Formula & Space group & System & Method & Remark & Calculated maximum gap around the Fermi energy [eV] & Calculated occupied-unoccupied gap [eV] & measured \\
\hline
rutile GeO2 & P42/mnm, no. 136 & - & HSE06@PBE & - & 3.484 & 3.484 & band gap 4.68 eV (rutile) \\
SrMnSbF & P4/nmm, no. 129 & Al incorporated on the Mn sublattice, substituted fraction x = 1/8 & PBE+U & doubtful: the moment doesn't fit the electron count, so bands are partly filled on this k-mesh & 0.711 & 0.000 & - \\
TiSnS4 & P-3m1, no. 164 & -1.2% biaxial strain in the (0001) plane & r²SCAN & - & 0.481 & 0.481 & - \\
GaAlO3 & R3c, no. 161 & - & WC & - & 3.502 & 3.502 & GaAlO3 (alloy, R-3c): band gap 6.45 eV (film, XPS energy-loss onset) \\
ordered Ge0.625Si0.375 & P3m1, no. 156 & Al incorporated on the Ge sublattice (site 3 of 5), doped with 5% aluminum & MS2 & - & 0.470 & 0.000 & - \\
ordered Ge0.375Si0.625 & Cm, no. 8 & Al incorporated on the Ge sublattice (site 3 of 3), doped with 16.7% aluminum & r²SCAN & - & 0.537 & 0.000 & - \\
Cd2MgZnS3Te & Pm & neutral S vacancy (next to 1 Cd, 2 Mg and 1 Zn), 32-atom cell & GGA-PBEsol & - & 1.551 & 1.551 & - \\
Mg4H7F & Amm2, no. 38 & - & HSE03 & - & 4.866 & 4.866 & - \\
Ge2TiSiN4O2 & P1, no. 1 & C incorporated on the N sublattice (site 2 of 4), doped with 8.33% carbon & GGA-PBE & - & 1.394 & 1.005 & - \\
SnPbSSe & - & neutral S antisite on the Se site in a sheet, calculated in a cell of 36 atoms & HSE06@PBE & - & 1.700 & 1.700 & - \\
PbCdTe2 & R3m, no. 160 & Zn incorporated on the Cd sublattice, substituted fraction x = 1/7 & HSE & doubtful: the k-points may have missed a band edge, or a crossing of bands & 1.149 & 1.149 & - \\
6H-SiC & P63mc & neutral C-on-Si antisite (site 1 of 3), 48-atom cell & revPBE & - & 1.538 & 1.538 & undoped SiC (6H, P63mc): band gap 3.0 eV (298 K) \\